{"formula": "In2PAs", "sg": "Cc", "case": "neutral vacant indium site (site 2 of 4), pure-element reservoirs, 32-atom supercell", "xc": "PBEsol", "formation energy [eV]": 3.91}
{"formula": "ZrTi3N2", "sg": "Amm2", "case": "(010) surface, 13.9 Å film", "xc": "r2SCAN", "surface energy [J/m²]": 2.25}
{"formula": "ScIn2AlN4", "sg": "P3m1", "case": "Sn substituting for Al, 1 in 4", "xc": "PBEsol", "calculated widest gap near the Fermi level [eV]": 0.666, "calculated gap between filled and empty levels [eV]": 0.000}
{"formula": "SrNiGe2(001)", "sg": "Cmcm", "case": "4.2-Å-thick slab", "xc": "r2SCAN", "work function [eV]": 3.32}
{"formula": "LaAu2ZnGa", "sg": "I-4m2", "xc": "PBEsol", "formation energy [eV per atom]": -0.61}
{"formula": "RbMg4Sb3", "sg": "R-3m", "case": "neutral vacant rubidium site, pure-element reservoirs, 32-atom supercell", "xc": "r2SCAN", "formation energy [eV]": 2.70}
{"formula": "molybdenum phosphide", "sg": "P3m1", "case": "gadolinium-for-molybdenum substitution, 1 in every 18 substituted", "xc": "r2SCAN", "substitution energy [eV]": 0.77}
{"formula": "TiVMo2N4(11-20)", "sg": "P3m1", "case": "7.0-Å-thick slab", "xc": "HSE06", "density of states within about 0.2 eV of the Fermi level [states/eV per atom]": 0.256}
{"formula": "Au5Cu3", "sg": "P4/mmm", "xc": "r2SCAN", "lattice constant a [Å]": 2.869, "lattice constant c [Å]": 14.87}
{"formula": "strontium carbonate(110)", "sg": "Ama2", "case": "5.4-Å-thick slab", "xc": "LDA", "remark": "doubtful: it includes the strain energy of another functional's geometry", "surface energy [J/m²]": 0.58}
{"formula": "CuBS2", "sg": "I-42d", "case": "Se substituting for Cu, 1 in 8", "xc": "HSE06", "calculated widest gap near the Fermi level [eV]": 1.074, "calculated gap between filled and empty levels [eV]": 0.798, "net spin moment of the cell [μB]": 1, "largest spin moment on one atom [μB]": 0.378, "measured": "CuBS2 (I-42d): optical gap = 3.61 eV (at an unstated temperature, by diffuse reflectance, on a powder)"}
{"formula": "Pb2SSe(001)", "sg": "I41/amd", "case": "9.0-Å-thick slab", "xc": "r2SCAN+rVV10", "ionization energy [eV]": 4.50}
{"formula": "cubic perovskite potassium vanadium trifluoride", "case": "neutral vacant vanadium site, 40-atom host supercell", "xc": "vdW-DF-cx", "remark": "not the ground state", "net spin moment of the cell [μB]": 19, "largest spin moment on one atom [μB]": 2.564}
{"formula": "La5As4Bi", "sg": "R-3m", "case": "(11-20) surface, 4.4 Å film", "xc": "HSE06", "calculated band gap [eV]": 1.37}
{"formula": "ScAg2InO4(10-10)", "sg": "P-3m1", "case": "14.0-Å-thick slab", "xc": "BLYP", "ionization energy [eV]": 5.19}
{"formula": "Pt3S2Se2Te2(001)", "sg": "C2/m", "case": "17.4-Å-thick slab", "xc": "HSE06", "density of states within about 0.2 eV of the Fermi level [states/eV per atom]": 0.230}
{"formula": "Heusler HfCo2Ga", "case": "neutral antisite cobalt on the gallium sublattice, 32-atom host supercell", "xc": "r2SCAN", "density of states within about 0.4 eV of the Fermi level [states/eV per atom]": 0.417, "spin polarisation near the Fermi level [%]": 38.08, "net spin moment of the cell [μB]": 14, "largest spin moment on one atom [μB]": 2.243}
{"formula": "pyrite-type palladium diselenide", "case": "titanium-for-palladium substitution, 1 in every 8 substituted", "xc": "PBEsol", "density of states within about 0.4 eV of the Fermi level [states/eV per atom]": 0.632}
{"formula": "Y4CN(110)", "sg": "Imma", "case": "5.0-Å-thick slab", "xc": "r2SCAN", "surface energy [J/m²]": 0.95}
{"formula": "Ag2Cu3(101)", "sg": "P4/nmm", "case": "11.3-Å-thick slab", "xc": "r2SCAN", "density of states within about 0.2 eV of the Fermi level [states/eV per atom]": 0.261}
{"formula": "zinc-blende gallium arsenide", "case": "indium-for-gallium substitution, 1 in every 27 substituted", "xc": "DSH", "calculated widest gap near the Fermi level [eV]": 1.607, "calculated gap between filled and empty levels [eV]": 1.607, "measured": "undoped GaAs (cubic, F-43m): band gap = 1.35 eV"}
{"formula": "HfNb3C2N2", "sg": "Cm", "case": "(010) surface, 4.6 Å film", "xc": "PBEsol", "surface energy [J/m²]": 3.20}
{"formula": "Au2SeSO8", "sg": "P-4", "xc": "BLYP", "remark": "doubtful: it includes the strain energy of another functional's geometry", "energy of mixing from AuSO4 and AuSeO4 in the I-4 structure [meV/atom]": 1.445}
{"formula": "Ta3Nb3Co7", "sg": "R3m", "case": "tungsten-for-tantalum substitution (16-fold site), 1 in every 12 substituted", "xc": "r2SCAN", "lattice constant a [Å]": 4.829, "lattice constant c [Å]": 25.89, "mean distance from the doped site to its 16 nearest neighbours [Å]": 2.808, "change in volume per atom [%]": -0.252}
{"formula": "ZnBr2", "sg": "I-42d", "case": "Cd substituting for Zn, 1 in 10", "xc": "PBEsol", "substitution energy [eV]": 0.20}
{"formula": "CuIr2Al4", "sg": "P4/mmm", "xc": "LDA", "remark": "doubtful: it includes the strain energy of another functional's geometry", "formation energy [eV per atom]": -0.59}
{"formula": "Ru2IrO6", "case": "(0001) film, ≈8-Å-thick layer, film plane {111} in the underlying cubic frame", "xc": "PBEsol+DMFT", "largest lasting moment of a d shell in the paramagnet [μB]": 0.279, "largest instantaneous moment of a d shell [μB]": 1.366, "mass enhancement of the quasiparticles": 1.314}
{"formula": "SnSSe", "sg": "C2/m", "case": "sheet, layer count 2", "xc": "r2SCAN+D3(BJ)-ATM", "ionization energy [eV]": 6.45}
{"formula": "TiNb2Mo3(010)", "sg": "Cmm2", "case": "6.8-Å-thick slab", "xc": "PET-MAD-S 1.6 (machine-learned potential)", "surface energy [J/m²]": 2.55}
{"formula": "Cd3Hg3SeTe5", "sg": "Cm", "xc": "PBEsol+D3(BJ)", "remark": "doubtful: it includes the strain energy of another functional's geometry", "formation energy [eV per atom]": -0.17}
{"formula": "Y2ScZn", "sg": "P4mm", "case": "neutral native zinc interstitial, 32-atom host supercell", "xc": "N12", "density of states within about 0.4 eV of the Fermi level [states/eV per atom]": 1.258}
{"formula": "Ca2LaInS4", "sg": "P2/m", "xc": "r2SCAN0", "volume [Å³ per atom]": 25.6}